HISS run on SrGa2O4 in Fd-3m finished: calculated band gap = 4.73 eV; vs experiment: SrGa2O4 (phase not stated): optical gap 4.7 eV (optical absorption)
Stillinger-Weber (force field) run on rhombohedral Cd2HgZnS4 in No. 160, +3% [1-100] uniaxial strain finished: energy relative to the unstrained cell = 6.343 meV/atom, uniaxial stress, positive in tension = 2.861 GPa
r2SCAN+D3(BJ) run on scheelite-type YVO4 in No. 88, (100) in-plane biaxial strain of -3% (remark: without LO-TO splitting) finished: highest zone-center phonon = 879 cm⁻¹; vs experiment: unstrained YVO4 (I41/a): highest zone-centre phonon 828 cm⁻¹ (Raman scattering)
PET-MAD-S 1.6 (machine-learned potential) run on orthorhombic Ca2RuIrGaSi in No. 25, applied [010]–[100] shear of +4.5% finished: lowest optical phonon at the zone centre (negative if imaginary) = 123.4 cm⁻¹
r2SCAN meta-GGA run on CsI2 in C2/m, +4.5% shear strain between [010] and [100] finished: mean distance to the nearest neighbour = 3.345 Å, shortest distance from I to its first shell of neighbours = 2.883 Å, longest distance from I to its first shell of neighbours = 3.295 Å
PET-OMAD-S (machine-learned potential) run on IrNiSi4 in R-3m finished: elastic constant C44 = 46.46 GPa, Poisson's ratio (Hill average) = 0.380, longitudinal speed of sound in a polycrystal = 5.606 km/s, transverse speed of sound in a polycrystal = 2.467 km/s, elastic Debye temperature = 342.5 K
MGGAC run on gamma-InSe in R3m finished: calculated band gap = 1.62 eV; vs experiment: band gap 1.32 eV (rhombohedral, indirect)
r2SCAN meta-GGA run on orthorhombic ZnRuGa in No. 47 finished: density of states within about 0.2 eV of the Fermi level = 0.485 states/eV per atom, mean Fermi velocity = 5.980 10⁵ m/s, Drude plasma energy (mean over directions) = 5.979 eV, resistivity times mean free path, ρλ (mean over directions) = 10.54 10⁻¹⁶ Ω m²
r2SCAN+SOC run on triclinic Na2Sb2STe2Se in No. 1 finished: volume = 30.9 Å³ per atom
GGA-PBEsol run on tetragonal Ba2CoAuN in No. 123 finished: formation energy = -0.58 eV per atom
GGA-PBEsol run on tetragonal RuRh2Pt in No. 119 finished: formation energy = 0.00 eV per atom
PET-OMAD-S (machine-learned potential) run on tetragonal Li2CdSnS4 in No. 121 (remark: without LO-TO splitting) finished: highest zone-center phonon = 380 cm⁻¹
GGA-PBEsol run on LiInS2 in P-4m2 finished: electron effective mass = 0.22 electron masses
HSE06 hybrid DFT run on low cristobalite (SiO2), (100) in-plane biaxial strain of -1% finished: calculated smallest direct gap = 7.461 eV; vs experiment: unstrained SiO2 (P42/mnm): optical gap 8.75 eV (single crystal, 290 K, optical absorption threshold)
r2SCAN meta-GGA run on MgCdZn2S4 in I-4 finished: hole mass (harmonic mean over directions) = 0.472 m_e, highest zone-centre vibration of the computed cell = 345.3 cm⁻¹, energy of mixing from CdZnS2 and MgZnS2 in the I-42d structure = 0.215 meV/atom
DFT-LDA run on Y2Cu2Sn in Cmmm finished: volume = 19.9 Å³ per atom
HSE06 hybrid DFT run on trigonal W4Nb2C3Si3 in No. 156 finished: formation energy = -0.14 eV per atom
r2SCAN meta-GGA run on SrMgAg2Si2 in P-3m1 finished: density of states within about 0.2 eV of the Fermi level = 0.394 states/eV per atom
r2SCAN meta-GGA run on trigonal ordered ZnS0.5Se0.5 in No. 156, +1.5% [0001] uniaxial strain finished: lattice constant a = 3.887 Å, lattice constant c = 6.508 Å, density = 4.715 g/cm³, mean distance to the nearest neighbour = 2.374 Å, shortest distance from S to its first shell of neighbours = 2.350 Å, longest distance from S to its first shell of neighbours = 2.370 Å
LAK run on rhombohedral Sc2Ni3Pt in No. 166 (remark: doubtful: it includes the strain energy of another functional's geometry) finished: formation energy = -0.62 eV per atom
DD-PBE0 run on rhombohedral AgRhS2 in No. 160 finished: calculated band gap = 0.90 eV
r2SCAN meta-GGA run on tetragonal Sc2Si in No. 129 finished: calculated band gap = 0.00 eV
r2SCAN meta-GGA run on zinc-blende MgSe, (001) in-plane biaxial strain of +1.6% finished: energy relative to the unstrained cell = 1.881 meV/atom, mean in-plane stress, positive in tension = 0.714 GPa
PET-OMat-S (machine-learned potential) run on Ta3RuCd2 in P4/mmm finished: shear modulus (Hill average) = 54.34 GPa, Young's modulus (Hill average) = 144.5 GPa, elastic constant C11 = 246.1 GPa, elastic constant C12 = 95.82 GPa, elastic constant C13 = 113.2 GPa, elastic constant C33 = 158.2 GPa
PET-OMat-S (machine-learned potential) run on trigonal HfTaNbC3 in No. 164 finished: lowest optical phonon at the zone centre (negative if imaginary) = 72.46 cm⁻¹
r2SCAN meta-GGA run on monoclinic Zr2N2O in No. 12 finished: calculated band gap = 2.57 eV
HSE06 hybrid DFT run on cubic La4O in No. 221 (remark: without LO-TO splitting) finished: highest zone-center phonon = 241 cm⁻¹
r2SCAN meta-GGA run on VFeIrNi in P-1 (remark: doubtful) finished: density of states within about 0.4 eV of the Fermi level = 0.528 states/eV per atom, spin polarisation near the Fermi level = -57.02 %, largest spin moment on one atom = 2.825 μB
DFT-LDA run on SnTiGe2Te2 in P4mm, +1.2% uniaxial strain along [001] (remark: without LO-TO splitting) finished: highest zone-center phonon = 213 cm⁻¹
PET-OMat-S (machine-learned potential) run on trigonal LiInP in No. 164 (remark: without LO-TO splitting) finished: highest zone-center phonon = 357 cm⁻¹
EAM (force field) run on tetragonal Mg5Ni in No. 123 (remark: doubtful: it relaxed to a cell whose proportions differ from the given one's by over 8%; without LO-TO splitting) finished: highest zone-center phonon = 270 cm⁻¹
MACE-MPA-0 (machine-learned potential) run on tetragonal ordered Mg0.25Hg0.75O in No. 139 (remark: without LO-TO splitting) finished: highest zone-center phonon = 393 cm⁻¹